{"formula": "rhombohedral Ti2NP", "sg": "R3m", "case": "on the lattice of Ti2NAs", "xc": "r2SCAN+SOC", "mean density of states in a window of roughly ±0.2 eV centred on E_F [states/eV per atom]": 0.150}
{"formula": "AgIn2SnBi", "sg": "P3m1", "xc": "r2SCAN", "mean density of states in a window of roughly ±0.2 eV centred on E_F [states/eV per atom]": 0.442}
{"formula": "tetragonal AgAu3Sc2", "sg": "P4mm", "xc": "r2SCAN", "mean density of states in a window of roughly ±0.2 eV centred on E_F [states/eV per atom]": 0.320, "shear modulus (VRH average) [GPa]": 50.86, "Hill-averaged Young's modulus [GPa]": 133.9, "C11 [GPa]": 153.9, "C12 [GPa]": 109.4, "C13 [GPa]": 87.33}
{"formula": "TiRu2NiAl2", "sg": "Cmmm", "xc": "HSE06", "mean density of states in a window of roughly ±0.2 eV centred on E_F [states/eV per atom]": 0.160}
{"formula": "rhombohedral Al3CuTi2", "sg": "R-3m", "case": "+2.25% biaxial strain in the (11-20) plane, other dimensions held", "xc": "LDA", "mean density of states in a window of roughly ±0.2 eV centred on E_F [states/eV per atom]": 1.044, "largest atomic spin magnetic moment [Bohr magnetons]": 0.000}
{"formula": "rhombohedral TiMo2Te6", "sg": "R-3", "case": "on the lattice of Hf2TiTe6", "xc": "mBEEF", "mean density of states in a window of roughly ±0.2 eV centred on E_F [states/eV per atom]": 0.462, "spin polarisation in the vicinity of the Fermi level [%]": 71.32, "largest atomic spin magnetic moment [Bohr magnetons]": 2.133}
{"formula": "tetragonal Ni2PdMoGe2", "sg": "P4mm", "case": "-1% uniaxial strain along [001]", "xc": "r2SCAN", "mean density of states in a window of roughly ±0.2 eV centred on E_F [states/eV per atom]": 0.802, "energy difference ΔE with respect to the unstrained lattice [meV atom⁻¹]": 0.690, "uniaxial stress (tension positive) [GPa]": -1.690}
{"formula": "trigonal GaIn2Te2Se", "sg": "P-3m1", "case": "-1.5% biaxial strain in the (11-20) plane", "xc": "HSEsol", "remark": "doubtful", "mean density of states in a window of roughly ±0.2 eV centred on E_F [states/eV per atom]": 0.396}
{"formula": "hexagonal SnAuLa", "sg": "P6_3mc", "case": "+2% biaxial strain in the (0001) plane", "xc": "r2SCAN", "remark": "doubtful: the average over energy may be far from the value at the Fermi level itself, and can even change the other way", "mean density of states in a window of roughly ±0.2 eV centred on E_F [states/eV per atom]": 0.211}
{"formula": "orthorhombic MoNb4Ta", "sg": "Cmmm", "case": "-2% uniaxial strain along [100]", "xc": "HSE06", "mean density of states in a window of roughly ±0.2 eV centred on E_F [states/eV per atom]": 0.978, "energy difference ΔE with respect to the unstrained lattice [meV atom⁻¹]": 4.435, "uniaxial stress (tension positive) [GPa]": -3.220}
{"formula": "tetragonal AlCa2Ba", "sg": "P4/mmm", "xc": "PBEsol", "mean density of states in a window of roughly ±0.2 eV centred on E_F [states/eV per atom]": 1.149, "mean Fermi velocity ⟨v_F⟩ [10⁵ m/s]": 3.090, "shear modulus (VRH average) [GPa]": 14.10, "Hill-averaged Young's modulus [GPa]": 34.06, "C11 [GPa]": 40.60, "C12 [GPa]": 5.17}
{"formula": "orthorhombic PdSr3Ba2", "sg": "Immm", "case": "-1.6% biaxial strain in the (001) plane", "xc": "r2SCAN+SOC", "mean density of states in a window of roughly ±0.2 eV centred on E_F [states/eV per atom]": 0.868, "energy difference ΔE with respect to the unstrained lattice [meV atom⁻¹]": 2.511, "avg. in-plane stress (+ = tension) [GPa]": -0.516}
{"formula": "L10 iron platinum", "xc": "PBEsol", "mean density of states in a window of roughly ±0.2 eV centred on E_F [states/eV per atom]": 0.634, "mean Fermi velocity ⟨v_F⟩ [10⁵ m/s]": 5.078, "spin polarisation in the vicinity of the Fermi level [%]": -34.97, "largest atomic spin magnetic moment [Bohr magnetons]": 2.882, "experiment": "ordered moment = 2.8 μB (for Fe, by neutron diffraction, on a bulk sample)"}
{"formula": "TaNb7", "sg": "P4/mmm", "xc": "HSE06", "mean density of states in a window of roughly ±0.2 eV centred on E_F [states/eV per atom]": 1.200}
{"formula": "rhombohedral PtPdSr2", "sg": "R3m", "xc": "vdW-DF-cx", "mean density of states in a window of roughly ±0.2 eV centred on E_F [states/eV per atom]": 0.716, "mean Fermi velocity ⟨v_F⟩ [10⁵ m/s]": 2.299}
{"formula": "tetragonal SnMgAu2Sr", "sg": "I-4m2", "case": "on the lattice of SrAu2ZnSn", "xc": "LDA", "mean density of states in a window of roughly ±0.2 eV centred on E_F [states/eV per atom]": 0.538}
{"formula": "ZrSn2", "sg": "I4/mcm", "xc": "LDA", "mean density of states in a window of roughly ±0.2 eV centred on E_F [states/eV per atom]": 0.486}
{"formula": "orthorhombic CuNiCaLa", "sg": "Amm2", "xc": "v2-sregTM", "mean density of states in a window of roughly ±0.2 eV centred on E_F [states/eV per atom]": 0.769}
{"formula": "tetragonal PtPd5", "sg": "P4/mmm", "xc": "MN12-L", "mean density of states in a window of roughly ±0.2 eV centred on E_F [states/eV per atom]": 1.806}
{"formula": "trigonal NbHfZrN3", "sg": "P3m1", "case": "-2.25% biaxial strain in the (0001) plane, other dimensions held", "xc": "HSE06", "mean density of states in a window of roughly ±0.2 eV centred on E_F [states/eV per atom]": 0.269, "energy difference ΔE with respect to the unstrained lattice [meV atom⁻¹]": 26.06, "avg. in-plane stress (+ = tension) [GPa]": -16.88}
{"formula": "orthorhombic NiFrH", "sg": "Cmcm", "xc": "r2SCAN", "mean density of states in a window of roughly ±0.2 eV centred on E_F [states/eV per atom]": 0.359}
{"formula": "V5TaIr2", "sg": "P-4m2", "xc": "LDA", "mean density of states in a window of roughly ±0.2 eV centred on E_F [states/eV per atom]": 0.692}
{"formula": "monteponite (cadmium oxide)", "case": "+1.6% biaxial strain in the (001) plane", "xc": "PBEsol", "mean density of states in a window of roughly ±0.2 eV centred on E_F [states/eV per atom]": 0.198, "mean Fermi velocity ⟨v_F⟩ [10⁵ m/s]": 2.284, "energy difference ΔE with respect to the unstrained lattice [meV atom⁻¹]": 3.910, "avg. in-plane stress (+ = tension) [GPa]": 3.039}
{"formula": "monoclinic Ag2Te2S", "sg": "C2/m", "xc": "LDA", "mean density of states in a window of roughly ±0.2 eV centred on E_F [states/eV per atom]": 0.437}
{"formula": "SrZn2", "sg": "I41/amd", "xc": "MS1", "mean density of states in a window of roughly ±0.2 eV centred on E_F [states/eV per atom]": 0.704}
{"formula": "orthorhombic Nb2TiC2", "sg": "Immm", "xc": "LDA", "mean density of states in a window of roughly ±0.2 eV centred on E_F [states/eV per atom]": 0.486}
{"formula": "Ni3Mg2Si Laves phase", "xc": "r2SCAN", "mean density of states in a window of roughly ±0.2 eV centred on E_F [states/eV per atom]": 0.368}
{"formula": "cubic Co4AlNb", "sg": "F-43m", "xc": "SOGGA", "mean density of states in a window of roughly ±0.2 eV centred on E_F [states/eV per atom]": 1.226}
{"formula": "cubic GaAgRhIr", "sg": "F-43m", "xc": "HSE06", "mean density of states in a window of roughly ±0.2 eV centred on E_F [states/eV per atom]": 0.525, "mean Fermi velocity ⟨v_F⟩ [10⁵ m/s]": 6.788, "shear modulus (VRH average) [GPa]": 55.14, "Hill-averaged Young's modulus [GPa]": 152.0, "C11 [GPa]": 251.8, "C12 [GPa]": 185.5}
{"formula": "cubic WV6Ge", "sg": "Pm-3", "xc": "HSE12", "mean density of states in a window of roughly ±0.2 eV centred on E_F [states/eV per atom]": 0.420}
{"formula": "face-centered cubic gold", "case": "+0.75% uniaxial strain along [111]", "xc": "optB86b-vdW", "mean density of states in a window of roughly ±0.2 eV centred on E_F [states/eV per atom]": 0.288, "mean Fermi velocity ⟨v_F⟩ [10⁵ m/s]": 13.37, "free-carrier plasma energy averaged over all directions [eV]": 8.871, "intraband plasma energy for polarisation parallel to the basal plane [eV]": 8.888, "unscreened plasma frequency along c [eV]": 8.838, "⟨ρλ⟩ (orientational average) [10⁻¹⁶ Ω m²]": 8.493, "experiment": "unstrained Au (Fm-3m): plasma energy = 9 eV, plasma energy = 9.02 eV (Drude fit to measurements, epsilon infinity taken as 1), plasma energy = 8.9 eV (Drude fit with constant interband permittivity)"}
{"formula": "orthorhombic Mo2WTaC4", "sg": "Pmm2", "xc": "PBEsol", "mean density of states in a window of roughly ±0.2 eV centred on E_F [states/eV per atom]": 0.390, "shear modulus (VRH average) [GPa]": 226.3, "Hill-averaged Young's modulus [GPa]": 562.1, "ν_VRH": 0.242, "longitudinal acoustic velocity (polycrystalline average) [km/s]": 7.444, "v_t (polycrystal) [km/s]": 4.343}